DFT results

According to rev-vdW-DF2, TiNb$_{2}$Se$_{6}$ (R$\bar{3}$, No. 148) has an E$_{form}$ of -0.9 eV/atom.

According to DFT-LDA, NaSb (P6$_{3}$/mmc, No. 194) (from an initial WZ structure) has a near-Fermi-level density of states (DOS, window half-width ≈ 0.2 eV) of 0.706 states/eV per atom.

At the GGA-PBEsol level, ordered Hf$_{0.75}$Zr$_{0.25}$ (Pmm2, No. 25) shows a lowest zone-center optical phonon frequency (negative if imaginary) of 65.58 cm⁻¹.

According to GGA-PBEsol, orthorhombic LaTiO$_{3}$ (biaxially strained by -0.75% in the (001) plane) has an a-axis lattice constant of 5.538 angstrom, a length of lattice vector b of 7.775 angstrom, a lattice constant c of 5.554 angstrom, a crystallographic density D$_{x}$ of 6.520 g/cm3, an avg. NN distance r$_{NN}$ of 2.081 angstrom and a minimum first-shell coordination distance d$_{min}$ of O of 1.978 angstrom. Experimentally, LaTiO3 (Pnma) has a = 5.616, b = 7.915, c = 5.634 Å (diffraction, on the paper's own axes).

According to PET-OMAD-S (machine-learned potential), SnSi7 (R3m) (+1% biaxial strain in the (0001) plane) has an average volume per atom of 22 A^3/atom.

According to r²SCAN, ZrSi4GeN8 (I-4) (+0.8% biaxial strain in the (001) plane) has a conduction-band effective mass of 0.49 m_e.

At the GGA-PBE level, AlB2-type NbB2 (P6/mmm) (remark: without LO-TO splitting) shows a highest phonon wavenumber at q = 0 (without LO–TO splitting) of 781 cm⁻¹.

According to MS2, AlPO$_{4}$ (I$\bar{4}$, No. 82) has a theoretical minimum direct energy gap of 6.277 eV.

According to GGA-PBE, Mg$_{2}$MoB$_{6}$ (P6/mmm, No. 191) (remark: doubtful) has a near-Fermi-level density of states (DOS, window half-width ≈ 0.2 eV) of 0.257 states/eV per atom.

According to SCAN, InGaAl2N4 (Pm) has a hole effective mass m$_{h}$* harmonically averaged over directions of 0.606 m_e.

At the GGA-PBE level, wurtzite AlSb (biaxially strained by -2.4% in the (11$\bar{2}$0) plane) shows an energy relative to the unstrained structure of 11.43 meV per atom and an average in-plane normal stress (+ tensile, − compressive) of -2.512 GPa.

According to MACE-MPA-0 (machine-learned potential), SrPbY$_{4}$O$_{8}$ (Amm2, No. 38) has a lowest zone-center optical phonon frequency (negative if imaginary) of 21.91 cm⁻¹.

According to rev-vdW-DF2, GeSb$_{2}$Te$_{4}$ (R3m, No. 160) has an average volume per atom of 32 A^3/atom.

According to GGA-PBE, Ge (P4$_{3}$2$_{1}$2, No. 96) has an average volume per atom of 22 A^3/atom. Measurements on it find a volume of 20.45 Å³/atom (diffraction).

At the GGA-PBEsol level, ordered Mg$_{0.5}$Zn$_{0.5}$O (Pmmn, No. 59) (biaxially strained by +2% in the (010) plane) shows an a-axis lattice constant of 3.068 angstrom, a length of lattice vector b of 4.168 angstrom, a lattice constant c of 6.107 angstrom, a crystallographic density D$_{x}$ of 5.174 g/cm3, an avg. NN distance r$_{NN}$ of 2.084 angstrom and a minimum first-shell coordination distance d$_{min}$ of Zn of 2.084 angstrom.

At the GGA-PBE level, a sheet of VGe2As (+1% biaxial strain in its plane) shows an avg. NN distance r$_{NN}$ of 2.513 angstrom, a vertical height h between the lowest and highest atoms of 4.038 angstrom, a minimum first-shell coordination distance d$_{min}$ of As of 2.459 angstrom and a maximum first-shell bond length around arsenic of 2.667 angstrom.

At the SCAN level, GeNbO4 (R-3m) (remark: doubtful: it includes the strain energy of another functional's geometry) shows an E$_{form}$ of -1.9 eV/atom.

According to GGA-PBE, NbGe$_{2}$ (I4/mmm, No. 139) (starting from the Immm structure) has a crystallographic density D$_{x}$ of 7.993 g/cm3, an avg. NN distance r$_{NN}$ of 2.780 angstrom, an a-axis lattice constant of 3.398 angstrom, a lattice constant c of 8.568 angstrom and a min. NN distance for Nb of 2.780 angstrom. In experiments on NbGe2 (CrSi2 type, P6222), the density is 8.2 g/cm³ (x-ray density).

At the PET-OMAD-S (machine-learned potential) level, TaW (Cmme, No. 67) (biaxially strained by -1% in the (100) plane) shows an average volume per atom of 16 A^3/atom.

According to HSE, HfGeSi$_{2}$O$_{8}$ (P3m1, No. 156) has a theoretical minimum direct energy gap of 5.900 eV.

According to PET-OMat-S (machine-learned potential), ZrMnC (I-4m2) has a lowest zone-center optical phonon frequency (negative if imaginary) of 149.7 cm⁻¹.

At the r²SCAN level, ordered Hf$_{0.5}$Ti$_{0.5}$O$_{2}$ (I$\bar{4}$m2, No. 119) (remark: doubtful: it includes the strain energy of another functional's geometry) shows an E$_{form}$ of -3.6 eV/atom. Experimentally, HfTiO4 (orthorhombic alpha-PbO2 type, disordered, Pbcn) has a formation enthalpy of -2034 kJ/mol (powder, 298 K, oxide-melt solution calorimetry with tabulated oxide enthalpies).

At the GGA-PBEsol level, 312 MAX phase Ti$_{3}$C$_{2}$Ge (+1.5% equibiaxial strain in (0001), other strain components zero) shows a lowest zone-center optical phonon frequency (negative if imaginary) of 82.05 cm⁻¹.

At the revPBE level, ordered Cd$_{0.25}$Zn$_{0.75}$Te (Cm, No. 8) shows a hole effective mass m$_{h}$* harmonically averaged over directions of 0.206 m_e.

At the GGA-PBE level, NaAgCl$_{2}$ (P3m1, No. 156) shows an E$_{form}$ of -1.1 eV/atom.

At the PET-OMat-S (machine-learned potential) level, L12 AuCu$_{3}$ (biaxially strained by +0.8% in the (001) plane) shows an energy relative to the unstrained structure of 0.584 meV per atom and an average in-plane normal stress (+ tensile, − compressive) of 0.860 GPa.

According to GGA-PBEsol, ZrGeO4 (P21/c) has a conduction-band effective mass of 0.53 m_e.

At the SevenNet-0 (machine-learned potential) level, Co$_{3}$Pd (Imm2, No. 44) (uniaxial [100] strain of -3%) shows an average volume per atom of 12 A^3/atom.

At the r²SCAN level, AuCuSn$_{2}$ (P3m1, No. 156) (remark: doubtful: it includes the strain energy of another functional's geometry) shows an E$_{form}$ of -0.1 eV/atom.

According to GGA-PBEsol, ZnBi (Pbca) (+3% biaxial strain in the (001) plane) has a maximum first-shell bond length around bismuth of 3.037 angstrom and an out-of-plane strain normal to (001) of -2.959 %.

At the GGA-PBEsol level, WC (Fm-3m) shows a crystallographic density D$_{x}$ of 15.81 g/cm3, an avg. NN distance r$_{NN}$ of 2.175 angstrom, an a-axis lattice constant of 4.350 angstrom and an average distance from the W site to its 6 nearest neighbors of 2.175 angstrom. In the lab, it shows a = 4.22 Å (cubic, powder, X-ray diffraction). In the lab, WC (α, hexagonal, P-6m2) shows a density of 15.7 g/cm³ (293 K).

At the PET-MAD-S 1.6 (machine-learned potential) level, Si$_{3}$P$_{4}$ (P31c, No. 159) shows a shear modulus (VRH average) of 37.48 GPa, an isotropic Young's modulus in the Voigt–Reuss–Hill (VRH) scheme of 94.52 GPa, an elastic stiffness coefficient c$_{11}$ of 121.3 GPa, an elastic stiffness coefficient c$_{12}$ of 44.99 GPa, an elastic stiffness coefficient c$_{13}$ of 32.53 GPa and an elastic stiffness coefficient c$_{33}$ of 130.1 GPa.